Simulation summary

crystal; space group; method; bulk modulus [GPa]; measured
Ta₂AlC MAX phase; -; vdW-DF-cx; 204; bulk modulus 251 GPa (by compression in a diamond-anvil cell)
rock-salt SnTe; Fm-3m; LAK; 35; bulk modulus 43.5 GPa (cubic, 300 K)
calcite-type cobalt(II) carbonate; -; PBE, Reuss's bound, as under hydrostatic pressure; 111; bulk modulus 125 GPa
half-Heusler HfCoSb; F-43m; DFT-PBEsol; 156; -
GdFe3(BO3)4; R32; r2SCAN+U; 181; -
hcp scandium; -; B3LYP; 58; bulk modulus 56.6 GPa (hexagonal)
CeRu4Sb12; Im-3; r2SCAN+D4; 107; bulk modulus 96.6 GPa (filled skutterudite, single crystal, 4.2 K, ultrasonic phase comparison)
rock-salt TaC; Fm-3m; vdW-DF2; 285; bulk modulus 330 GPa
alpha-moly disilicide; I4/mmm; vdW-DF-cx; 214; bulk modulus 193.5 GPa (tetragonal, sample density 6.041 g/cm3, about 97% dense)
antifluorite diberyllium carbide; -; SCAN; 211; -
cubic boron monoarsenide; -; DFT-r2SCAN; 140; bulk modulus 148 GPa (zinc blende)
ErPdSb; F-43m; optB88-vdW; 94; -